Calculated properties

## monoclinic Pb3SSe2 (C2/m, monoclinic), +1.2% biaxial strain parallel to (001)
HSEsol results
calculated bandgap energy: 0.65 eV

## cubic AgAlCs2F6 (Fm-3m, cubic)
DFT-HSE06 results
calculated bandgap energy: 5.65 eV

## monoclinic AlGa3O6 (Cm, monoclinic), uniaxial strain ε = -1% along [001]
HSE06@PBE results
calculated bandgap energy: 4.52 eV
lab value: Al0.5Ga1.5O3 (alloy, monoclinic beta, C2/m): band gap 5.15 eV (film, XPS energy loss onset)

## rhombohedral Al2O6ScY (R32, rhombohedral), under an applied pressure of 4.5 GPa
GLLB-SC results
calculated bandgap energy: 7.07 eV

## tetrataenite (FeNi), under biaxial strain of +2% in the (001) plane, other dimensions fixed
DFT-PBEsol results
calculated bandgap energy: 0.00 eV

## Sr2PbSnO6 (P4/mmm)
DFT-PBE results
calculated bandgap energy: 0.00 eV

## cubic ScCl2 (scandium dichloride) (Fm-3m, cubic)
rev-vdW-DF2 results
calculated bandgap energy: 0.00 eV

## hexagonal GaSSeTl (P-6m2, hexagonal), uniaxial strain ε = +2% along [1-100]
DFT-PBE results
calculated bandgap energy: 0.00 eV

## orthorhombic Al2PSb (Ima2, orthorhombic)
PBEsol+D3(BJ) results
calculated bandgap energy: 0.19 eV

## cubic GaN4Y3 (Pm-3m, cubic)
DFT-PBEsol results
calculated bandgap energy: 0.00 eV

## wurtzite BeO (P63mc), -0.5% biaxial strain in the (0001) plane
DFT-PBE results
calculated bandgap energy: 7.74 eV
lab value: unstrained BeO (wurtzite, P63mc): band gap 10.59 eV

## rhombohedral InN2Y (R-3m, rhombohedral), lattice fixed to that of ScInN2
WC results
calculated bandgap energy: 0.99 eV

## trigonal Al4GaInN6 (P3m1, trigonal), +1.6% biaxial strain parallel to (11-20)
HSE06@PBE results
calculated bandgap energy: 2.38 eV

## Nb3V2N5 (I4/mmm), -1% biaxial strain in the (001) plane
DFT-PBEsol results
calculated bandgap energy: 0.00 eV

## MnP-type FeP (Pnma), +2% biaxial strain in the (010) plane
vdW-DF-C09 results
calculated bandgap energy: 0.00 eV

## trigonal N3Sc2Y (P-3m1, trigonal)
HSE03 results
remark: doubtful: the step to a band edge, which was taken from another method's bands, may not hold here
calculated bandgap energy: 0.73 eV

## monoclinic Cd2Mg3S3Se3Zn (Cm, monoclinic), uniaxial strain ε = -3% along [010]
HSE06@PBE results
calculated bandgap energy: 2.56 eV

## trigonal CHfN5Nb5 (P3m1, trigonal), under an applied pressure of 4 GPa
TPSS results
calculated bandgap energy: 0.00 eV

## monoclinic Al2As3Ga2P (Cm, monoclinic)
PBE+D4 results
calculated bandgap energy: 1.06 eV

## tetragonal CoFe4 (I4/mmm, tetragonal)
DFT-PBEsol results
calculated bandgap energy: 0.00 eV

## elpasolite Cs2LiYCl6 (Fm-3m)
DFT-PBE results
calculated bandgap energy: 4.94 eV
lab value: band gap 7.5 eV (estimate from optical spectroscopy)

## orthorhombic GaInN3Sc (Imm2, orthorhombic), +2.4% biaxial strain parallel to (001)
DFT-PBEsol results
calculated bandgap energy: 1.12 eV

## tetragonal GdPtSn2 (P4/mmm, tetragonal)
rSCAN results
calculated bandgap energy: 0.00 eV

## orthorhombic AlB7N8 (Pmm2, orthorhombic)
HSE06@PBE results
calculated bandgap energy: 3.72 eV

## LiAg2Cd (Fm-3m)
WC results
calculated bandgap energy: 0.00 eV

## monoclinic Hf3O8Zr (P2/m, monoclinic), lattice fixed to that of ZrTi3O8
HSE03 results
calculated bandgap energy: 5.59 eV

## monoclinic GeSi (Cm, monoclinic)
DFT-PBE results
calculated bandgap energy: 0.55 eV
lab value: Si0.5Ge0.5 (alloy, amorphous): optical gap 1.45 eV (film, hydrogenated a-Si,Ge:H, about 50 at.% Ge, glow discharge, Tauc plot)

## RuAs4 (P21/c), -2% biaxial strain in the (100) plane
DFT-PBE results
remark: doubtful: the gap is so narrow that the bands may be crossed or inverted
calculated bandgap energy: 0.07 eV

## monoclinic Cr2FeS2Se2 (C2/m, monoclinic), -0.8% biaxial strain parallel to (001)
DFT-PBE results
calculated bandgap energy: 0.00 eV

## monoclinic In6SSe5 (Cm, monoclinic)
HSE06@PBE results
calculated bandgap energy: 1.09 eV

## ζ-C3Nb4
PBE+D3(BJ) results
calculated bandgap energy: 0.00 eV

## cotunnite (lead chloride) (Pnma, orthorhombic), +2.25% biaxial strain parallel to (010)
DFT-r2SCAN results
calculated bandgap energy: 4.33 eV
lab value: unstrained PbCl2 (orthorhombic, Pnma): band gap 4.88 eV (298 K)